CsCl-type LaZn (Pm-3m, No. 221) / DFT-LDA / volume: 25 Å3/atom [experiment: volume 26.37 Å³/atom (diffraction)]
ordered Ga0.4Al0.6As (I-4m2, No. 119) / GFN1-xTB (tight binding) / volume: 23 Å3/atom
NaCuNiO2 (Pnma, No. 62) / PBE+U / volume: 13 Å3/atom
ordered Sn0.5Si0.5O2 (Pmmm, No. 47) / PET-OMat-S (machine-learned potential) / volume: 10 Å3/atom
Li2InSb (P4/mmm, No. 123) / PBE+D3(BJ) (remark: doubtful: the k-mesh, or the interpolation on it, may be too coarse) / volume: 20 Å3/atom
VAl3O6 (R3, No. 146), -3% biaxial strain parallel to (0001) / PET-OMat-S (machine-learned potential) / volume: 9 Å3/atom
RuCoSi4 (P4/mmm, No. 123), pressure: 8 GPa / GGA-PBE / volume: 13 Å3/atom
InScPI (P4mm, No. 99) / DFT-LDA / volume: 29 Å3/atom
Cd3BiPAs2 (P-6m2, No. 187) / GGA-PBEsol / volume: 30 Å3/atom
NaMnSb (P4/nmm, No. 129) / GGA-PBE (remark: not the ground state) / volume: 24 Å3/atom
ScNbO4 (P-4m2, No. 115) / DFT-LDA / volume: 10 Å3/atom
CSi3 (P-4m2) / DFT-LDA / volume: 14 Å3/atom
CdCl2 (R-3m, No. 166), +1.5% biaxial strain parallel to (0001) / PBE+D4 / volume: 25 Å3/atom [experiment: unstrained CdCl2 (R-3m): volume 24.94 Å³/atom (diffraction)]
ordered Ta0.5Nb1.5AsBi (Cm, No. 8) / PET-OMat-S (machine-learned potential) / volume: 21 Å3/atom
AgTlTe (Pnma, No. 62) / DFT-LDA / volume: 26 Å3/atom [experiment: volume 27.44 Å³/atom (diffraction)]
ordered BaZr0.5Ti0.5O3 (Pmm2, No. 25) / SevenNet-0+D3(BJ) (machine-learned potential) / volume: 14 Å3/atom
Al2Ni (P-3m1, No. 164) / DFT-LDA / volume: 13 Å3/atom
Nb2CN (P-3m1) / GGA-PBE / volume: 11 Å3/atom
LaBi2FeO6 (R3, No. 146), pressure: 15 GPa / r²SCAN / volume: 13 Å3/atom
Al2AsSb (P3m1) / GGA-PBE / volume: 27 Å3/atom
zinc-blende GaP / rSCAN / volume: 21 Å3/atom [experiment: volume 20.24 Å³/atom (diffraction)]
TaVN2 (P3m1, No. 156) / vdW-DF-C09 / volume: 12 Å3/atom
MgEr4Ni (F-43m, No. 216) / GGA-PBE / volume: 25 Å3/atom
ordered CuIn0.5Al0.5O2 (C2/m, No. 12), +1.6% uniaxial strain parallel to [010] / PET-MAD-S 1.6 (machine-learned potential) / volume: 12 Å3/atom